hexagonal TaSi2: calculated and measured properties

Formation energy. Calculations give -0.486 eV/atom with MACE-MPA-0 (machine-learned potential), -0.486 eV/atom with MACE-MPA-0 (a learned potential that was trained on PBE), at its own relaxed structure and not DFT's, -0.581 eV/atom with DFT-PBEsol, -0.538 eV/atom with DFT-HSE06, -0.454 eV/atom with PET-OMATPES (a learned potential that was trained on r2SCAN), at its own relaxed structure and not DFT's, -0.454 eV/atom with BEEF-vdW, with its ensemble's spread, -0.46 eV/atom with DFT-r2SCAN, -0.358 eV/atom with MS2, -0.456 eV/atom with revPBE, -0.55 eV/atom with PBE0, -0.457 eV/atom with r2SCAN, corrected for spin-orbit coupling, -0.467 eV/atom with PET-OMat-S (machine-learned potential), -0.569 eV/atom with DFT (LDA) and -0.477 eV/atom with DFT-PBE. Experiment gives -28 kcal/mol, or -0.405 eV/atom (formation enthalpy, approximate value), -119.2 kJ/mol, or -0.4118 eV/atom (formation enthalpy, 298 K) and -119.3 kJ/mol, or -0.4122 eV/atom (formation enthalpy, 298 K).

Lattice constant a. Calculations give 4.768 Å with OFR2, 4.775 Å with DFT-HSE06, 4.78 Å with DFT-r2SCAN, 4.807 Å with DFT-PBE, 4.769 Å with PBE0, 4.829 Å with RPBE, 4.751 Å with r2SCAN0, 4.764 Å with MS2, 4.765 Å with SCAN, 4.823 Å with revPBE, 4.765 Å with DFT-PBEsol, 4.732 Å with DFT (LDA), 4.767 Å with r2SCAN+D4 and 4.897 Å with BLYP. Experiment gives 4.781 Å (hexagonal), 4.783 Å (hexagonal), 4.771 Å (CrSi2 type) and 4.782 Å (CrSi2 type).

Bulk modulus. Calculations give 179.2 GPa with PET-OMAD-S (machine-learned potential), 184.7 GPa with DFT-PBE, 201.4 GPa with DFT-HSE06, 197.3 GPa with DFT-PBEsol, 193 GPa with the RPA on the bulk modulus (on r2SCAN's orbitals), 199 GPa with r2SCAN+rVV10, 196 GPa with DFT-r2SCAN, 180.1 GPa with PET-OMat-S (machine-learned potential) and 209.8 GPa with HSEsol. Experiment gives 192.5 GPa (295 K, resonant ultrasound spectroscopy).

Young's modulus. Calculations give 371 GPa with DFT-r2SCAN, 341.8 GPa with DFT-PBE, 311.6 GPa with PET-OMat-S (machine-learned potential), 360.7 GPa with DFT-PBEsol, 308.5 GPa with PET-OMAD-S (machine-learned potential), 378.4 GPa with DFT-HSE06, 393.6 GPa with HSEsol and 378 GPa with r2SCAN+rVV10. In the lab it is 357 GPa, 359 GPa (295 K, resonant ultrasound spectroscopy) and 337 GPa (293 K).

C13. Calculations give 102.8 GPa with PET-OMAD-S (machine-learned potential), 94.43 GPa with HSEsol, 91.87 GPa with DFT-HSE06, 86.84 GPa with DFT-PBE, 91.76 GPa with DFT-PBEsol, 92.18 GPa with DFT-r2SCAN and 102.8 GPa with PET-OMat-S (machine-learned potential). Measurements give 90.1 GPa (resonant ultrasound spectroscopy).

Resistivity at 300 K. Calculations give 31.77 μΩ cm with DFT-PBEsol, 29.91 μΩ cm with DFT-r2SCAN and 33 μΩ cm with PBEsol + SOC. Measurements give 38 μΩ cm (CrSi2 type), 46.1 μΩ cm (hexagonal), 46 μΩ cm and 45.5 μΩ cm (298 K).